DFT results

Q: What does HSEsol give for wurtz-kesterite GeLi2Se4Zn?
A: The volume is 23 Å^3/atom.
In the lab, it shows a volume of 23.15 Å³/atom (296 K, diffraction).

Q: What does PBE give for Ga4Se4Si (space group I-4, tetragonal)?
A: The volume is 25 Å^3/atom.

Q: What does PBE give for Fe2Si3Ta3 (space group P63/mcm, hexagonal)?
A: The volume is 14 Å^3/atom.

Task: estimate the r2SCAN result for Cs2CeCl6 (cesium hexachlorocerate(IV)) (space group P-3m1, trigonal).
Answer: net magnetic moment μ 0.0 μB/atom

Q: What does G0W0 with the Bethe-Salpeter equation (from r²SCAN) give for Sr12(O2)13 (space group P-1)?
A: The calculated optical bandgap at the G0W0/BSE level is 0.47 eV, the lowest direct exciton energy (G0W0+BSE) is 0.48 eV and the binding energy of the lowest-lying singlet exciton with one-shot GW energies is 1.42 eV.

Q: What does r²SCAN+D4 give for Cl8OSb2 (space group P-1, triclinic)?
A: The formation energy per atom is -0.8 eV atom⁻¹.

Q: What does r2SCAN give for C2CoLiO6 (space group R-3, rhombohedral)?
A: The D_calc is 3.63 g/cm3, the energy relative to competing phases is -12 meV atom⁻¹ and the E_coh is 5.42 eV atom⁻¹.

Task: estimate the r²SCAN+U result for CoO6Sr2Ta (space group Fm-3m, cubic).
Answer: formation energy per atom -2.9 eV atom⁻¹

Task: estimate the PBEsol result for fergusonite lanthanum niobate (space group C2/c, monoclinic).
Answer: net magnetic moment μ 0.0 μB/atom

Task: estimate the r²SCAN+rVV10 result for FeGa2S4 (space group I-42m).
Answer: calculated band gap 0.8 eV

Task: estimate the r²SCAN+U result for RbFeF4 (rubidium tetrafluoroferrate(III)) (space group P-62m, hexagonal).
Answer: maximum atomic magnetic moment μ_max 4.00 Bohr magnetons, magnetization 0.00 T and energy gain of the FM state over the most stable alternative spin configuration -74 meV per magnetic atom

Q: What does HSE06 give for CdCsLiS2 (space group I-4m2, tetragonal)?
A: The calculated min. direct gap is 3.18 eV, the D_calc is 4.02 g/cm3 and the energy relative to competing phases is -47 meV atom⁻¹.

Q: What does r2SCAN give for BBe5Ni (space group P4/mmm, tetragonal)?
A: The D_calc is 3.34 g/cm3, the E_coh is 4.39 eV atom⁻¹ and the electronic density of states at the Fermi level N(E_F) is 0.207 per eV per atom.

Q: What does r2SCAN give for CFe3Nb2Ti (space group I41/amd, tetragonal)?
A: The formation energy per atom is -0.3 eV atom⁻¹.

Q: What does r2SCAN give for Eu2H3Cl (space group P-3m1)?
A: The calculated min. direct gap is 0.47 eV.

Q: What does r2SCAN give for AgF4Tm (space group P4/nbm, tetragonal)?
A: The D_calc is 7.06 g/cm3 and the energy relative to competing phases is 14 meV atom⁻¹.

Task: estimate the r²SCAN+U result for O6Re2Si (space group P-31m, trigonal).
Answer: formation energy per atom -2.1 eV atom⁻¹

Q: What does r2SCAN give for BiNaS4Sn (space group Pnma, orthorhombic)?
A: The D_calc is 4.74 g/cm3, the energy relative to competing phases is 41 meV atom⁻¹ and the E_coh is 3.31 eV atom⁻¹.

Task: estimate the HSE06 result for Fe2MgO3 (space group P-3m1, trigonal).
Answer: net magnetic moment μ 0.0 μB/atom

Q: What does r2SCAN give for Li2MgSiO4 (space group I-42m)?
A: The ε_inf is 2.62, the lowest zone-centre optical mode frequency is 280 1/cm and the maximum zone-center phonon frequency with LO-TO splitting is 1001 1/cm.

Task: estimate the r2SCAN result for Rb2TeO4 (space group I4/mmm).
Answer: net magnetic moment μ 0.0 μB/atom

Task: estimate the PBE result for BeB6 (space group C2/m).
Answer: D_calc 2.53 g/cm3, energy relative to competing phases 264 meV atom⁻¹, E_coh 5.63 eV atom⁻¹ and electronic density of states at the Fermi level N(E_F) 0.14 per eV per atom
In experiments on BeB6 (tetragonal), the density is 2.35 g/cm³ (300 K, pycnometric).

Q: What does r2SCAN give for FO4PTh (space group Pnma, orthorhombic)?
A: The formation energy per atom is -3.4 eV atom⁻¹.

Task: estimate the r²SCAN+U result for F12Fe2Mn3 (space group R-3, rhombohedral).
Answer: maximum atomic magnetic moment μ_max 4.24 Bohr magnetons, magnetization 0.27 T and energy gain of the FM state over the most stable alternative spin configuration -97 meV per magnetic atom